crystal	space group	case	theory	remark	result	experiment
monoclinic GaAl₂	C2/m	(100)-oriented surface, 21.0 Å slab	GGA-PBE	-	work function 4.06 eV	-
Hf₃Se₂S₄	-	2D slab	HSE	-	conduction band minimum below the vacuum level 4.85 eV	-
hexagonal K₂CdZnBi₂	P6̄m2	-	r²SCAN	-	E_f -0.37 eV atom⁻¹	-
ScPdSb	-	(110) surface slab, film thickness ~9 Å, plane indexed on the ordered lattice, Cd replacing the outermost Sb atoms	GGA-PBE	-	electronic density of states near the Fermi level (within about 0.2 eV) 0.541 states/eV per atom	-
orthorhombic Ga₃AlP₄	Amm2	-	LDA	-	E_f -0.48 eV atom⁻¹	-
WMo3	Cmmm	(010) surface, 11.1 Å film	LDA	doubtful	electronic density of states near the Fermi level (within about 0.2 eV) 0.734 states/eV per atom	-
orthorhombic FeNiTlTe₂	F222	-	PET-OMat-S (machine-learned potential)	-	volume per atom 24.0 Å³ per atom	-
monoclinic Ni₂GeSi	P2₁/m	(010)-oriented surface, 10.1 Å slab	LDA	-	E_surf 2.04 J/m2	-
orthorhombic SnSiO₄	C222₁	-	MACE-MPA-0 (machine-learned potential)	-	compression modulus 19 GPa	-
C40 niobium disilicide	-	-	GGA-PBE	-	E_f -0.56 eV atom⁻¹	formation enthalpy = -161.1 kJ/mol (powder, 298 K, direct synthesis calorimetry)
rhombohedral Hf₂CO	R3̄m	neutral vacancy on the O sublattice, 28-atom host supercell	GGA-PBEsol	-	mean outward relaxation of the nearest neighbours around the defect -0.011 Å; max. displacement of host atoms 0.055 Å	-
CuAl2-type Zr₂Ni	-	(101)-oriented surface, 6.0 Å slab	r²SCAN	-	average nearest-neighbour interatomic distance 2.595 Å; film thickness t from the outermost nuclear positions 4.563 Å; minimum interatomic distance 2.552 Å	-
tetragonal Pb₅S₄Se	I4/mmm	(100)-oriented surface, 4.2 Å slab	HSE	-	conduction band minimum below the vacuum level 2.86 eV	-
hexagonal HfZrN₂	P6̄m2	N-site C, 25% C doping	LDA	-	electronic density of states near the Fermi level (within about 0.4 eV) 0.255 states/eV per atom	-
L11 PtCu	R3̄m	neutral vacancy on the Pt sublattice, Pt-rich case, periodic cell with 32 atoms	GGA-PBE	-	defect formation enthalpy ΔHf 1.83 eV	-
bcc indium	-	(110)-oriented surface, 7.9 Å slab	GGA-PBE	-	calculated energy band gap 0.00 eV	bulk In (phase not stated): band gap = 0 eV (a metal, no gap)